DFT results

GGA-PBE gives Pu2C3-type La2C3 (-0.5% axial strain in the [111] direction) (remark: doubtful: the cells may differ in a second way, such as a distortion that only some of them made, so their differences needn't come from the stated change) a volume of 17 Å³ per atom. In the lab, unstrained La2C3 (I-43d) shows a volume of 17.14 Å³/atom (diffraction).

MACE-MPA-0 (machine-learned potential) gives Pt6CuAl in P4/mmm a lowest optical phonon at the zone centre (negative if imaginary) of 70.65 cm⁻¹.

GGA-PBE predicts that ThCr2Si2-type BaRu2As2 ((001)-plane biaxial strain: -0.75%) has a lattice constant a of 4.163 Å, a lattice constant c of 12.45 Å, a density of 7.529 g/cm³, a mean distance to the nearest neighbour of 2.642 Å, a shortest distance from Ba to its first shell of neighbours of 3.479 Å and a longest distance from Ba to its first shell of neighbours of 4.372 Å. When unstrained BaRu2As2 (ThCr2Si2-type tetragonal, I4/mmm) is measured, a = 4.152, c = 12.25 Å (300 K, powder XRD).

GGA-PBE gives α-cristobalite-like CO2 in P4_12_12 (uniaxial strain ∥ [001]: +1.5%, transverse dimensions constant) a hole mass (harmonic mean over directions) of 1.488 m_e.

GGA-PBEsol gives CuGaCd in Pmmm ((001)-plane biaxial strain: -0.75%) a longest distance from Cu to its first shell of neighbours of 2.753 Å.

MACE-MPA-0 (machine-learned potential) predicts that BaSr2Ge3O9 in P4/mmm (remark: without LO-TO splitting) has a top optical phonon of 633 cm⁻¹.

GGA-PBEsol gives PdPt in Imm2 (keeping the NiPt lattice) a density of states within about 0.2 eV of the Fermi level of 1.461 states/eV per atom.

GGA-PBEsol gives Na3Ag3O2I2 in P-4m2 ((001)-plane biaxial strain: +1%) a strain normal to the (001) plane of -0.976 %.